Hg2SiGe2 (Cm) was studied in DFT (r2SCAN), where its density of electronic states g(E) within roughly 0.2 eV on either side of the Fermi level equals 0.241 states/eV per atom.
Within r²SCAN+D3(BJ), Ti$_{2}$SnSe$_{6}$ (#162) (+2.4% shear strain between [11-20] and [1-100]) is found to have a density of electronic states g(E) within roughly 0.2 eV on either side of the Fermi level of 0.212 states/eV per atom, a total energy per atom referenced to zero strain of 1.405 meV per atom and a shear stress component of 0.798 GPa.
Within DFT (PBEsol), HfMnC (#189) is found to have a density of electronic states g(E) within roughly 0.2 eV on either side of the Fermi level of 0.513 states/eV per atom.
Within N12, Ta$_{2}$PdS$_{6}$ (#12) is found to have a density of electronic states g(E) within roughly 0.2 eV on either side of the Fermi level of 0.121 states/eV per atom.
PtCuGaZn (#216) was studied in DFT (PBEsol), where its density of electronic states g(E) within roughly 0.2 eV on either side of the Fermi level equals 0.278 states/eV per atom, its ⟨v$_{F}$⟩ equals 11.30 10⁵ m/s, its elastic constant C$_{11}$ equals 163.6 GPa, its elastic constant C$_{12}$ equals 168.4 GPa and its elastic constant C$_{44}$ equals 71.97 GPa.
Within DFT (PBEsol), Zr$_{2}$Ni$_{4}$ZnAl (#164) is found to have a density of electronic states g(E) within roughly 0.2 eV on either side of the Fermi level of 0.700 states/eV per atom, a polycrystalline shear modulus in the Voigt-Reuss-Hill approximation of 59.87 GPa, a VRH Young's modulus of 159.9 GPa, an elastic constant C$_{11}$ of 248.7 GPa, an elastic constant C$_{12}$ of 129.5 GPa and an elastic constant C$_{13}$ of 113.0 GPa.
Al3P2As (Immm) was studied in DFT (PBEsol), where its density of electronic states g(E) within roughly 0.2 eV on either side of the Fermi level equals 0.335 states/eV per atom.
Sc$_{2}$FeRu$_{3}$C$_{2}$P$_{2}$ (#8) (+1.6% biaxial strain in the (100) plane, other dimensions held) was studied in vdW-DF2, where its density of electronic states g(E) within roughly 0.2 eV on either side of the Fermi level equals 0.427 states/eV per atom.
Ag (Fm-3m) was studied in DFT (r2SCAN), where its density of electronic states g(E) within roughly 0.2 eV on either side of the Fermi level equals 0.257 states/eV per atom, its ⟨v$_{F}$⟩ equals 14.72 10⁵ m/s, its polycrystalline shear modulus in the Voigt-Reuss-Hill approximation equals 29.51 GPa, its VRH Young's modulus equals 80.81 GPa, its ν$_{VRH}$ equals 0.369 and its polycrystalline longitudinal sound velocity equals 3.708 km s⁻¹. When Ag (Fm-3m) is measured, the shear modulus is 28 GPa (single crystal), the Young's modulus is 75.8 GPa (fcc, average), the Poisson's ratio is 0.37 (polycrystal, 295 K) and the longitudinal speed of sound is 3.63 km/s (ultrasonic).
Ti2Se (P63/mmc) (on the lattice of Hf2Se) was studied in optB88-vdW, where its density of electronic states g(E) within roughly 0.2 eV on either side of the Fermi level equals 0.964 states/eV per atom.
AlAsS$_{2}$ (#13) (at 1.5 GPa) was studied in DFT-LDA, where its density of electronic states g(E) within roughly 0.2 eV on either side of the Fermi level equals 0.163 states/eV per atom.
CoNi$_{3}$PtGe (#156) was studied in DFT (PBEsol), where its density of electronic states g(E) within roughly 0.2 eV on either side of the Fermi level equals 1.279 states/eV per atom, its spin polarization P close to the Fermi level equals -53.62 % and its maximum site-projected spin moment equals 0.765 μB.
Within rMS-RPBEl, TaMo$_{2}$ (#227) is found to have a density of electronic states g(E) within roughly 0.2 eV on either side of the Fermi level of 1.034 states/eV per atom.
Within TASK, CuTi$_{4}$Al$_{5}$ (#123) (+2.25% shear strain between [001] and [110]) is found to have a density of electronic states g(E) within roughly 0.2 eV on either side of the Fermi level of 0.590 states/eV per atom.
Within r²SCAN+SOC, W$_{3}$BC$_{3}$ (#44) (on the lattice of V3BC3) is found to have a density of electronic states g(E) within roughly 0.2 eV on either side of the Fermi level of 0.409 states/eV per atom.
Rh$_{3}$PtAl$_{4}$ (#47) was studied in DFT-LDA, where its density of electronic states g(E) within roughly 0.2 eV on either side of the Fermi level equals 0.264 states/eV per atom.
Within AM05, Mn2IrCo2PtAl2 (P-4m2) is found to have a density of electronic states g(E) within roughly 0.2 eV on either side of the Fermi level of 0.345 states/eV per atom, a spin polarization P close to the Fermi level of 90.86 % and a maximum site-projected spin moment of 3.157 μB.
YZnSn$_{2}$ (#129) (+3.6% uniaxial strain along [100]) was studied in DFT (r2SCAN), where its density of electronic states g(E) within roughly 0.2 eV on either side of the Fermi level equals 0.379 states/eV per atom, its total energy per atom referenced to zero strain equals 8.561 meV per atom and its uniaxial stress (tension positive) equals 3.277 GPa.
Within BLYP, Zr$_{2}$VSb (#123) is found to have a density of electronic states g(E) within roughly 0.2 eV on either side of the Fermi level of 0.788 states/eV per atom and a ⟨v$_{F}$⟩ of 3.022 10⁵ m/s.
Within DFT (PBEsol), RhAgCu$_{5}$Al (#25) is found to have a density of electronic states g(E) within roughly 0.2 eV on either side of the Fermi level of 0.406 states/eV per atom.
TaTiPtSe₆ (Cm, no. 8) (at a pressure of 2 GPa) was studied in r²SCAN+rVV10, where its density of electronic states g(E) within roughly 0.2 eV on either side of the Fermi level equals 0.509 states/eV per atom.
CrPt$_{5}$P (#123) was studied in DFT-LDA, where its density of electronic states g(E) within roughly 0.2 eV on either side of the Fermi level equals 0.821 states/eV per atom, its spin polarization P close to the Fermi level equals 83.79 %, its maximum site-projected spin moment equals 2.696 μB and its local orbital moment on the most magnetic species equals 0.142 μB.
Sc$_{4}$PdCu$_{2}$Ga (#166) (+1% biaxial strain in the (11-20) plane) was studied in DFT (r2SCAN), where its density of electronic states g(E) within roughly 0.2 eV on either side of the Fermi level equals 0.672 states/eV per atom, its total energy per atom referenced to zero strain equals 1.743 meV per atom and its avg. in-plane stress (+ = tension) equals 1.660 GPa.
Within DFT (PBEsol), rock-salt CoO (Fm-3m) (+1.6% biaxial strain in the (110) plane, other dimensions held) (remark: not the ground state; doubtful) is found to have a density of electronic states g(E) within roughly 0.2 eV on either side of the Fermi level of 1.990 states/eV per atom, a spin polarization P close to the Fermi level of -73.55 % and a total energy per atom referenced to zero strain of 4.105 meV per atom.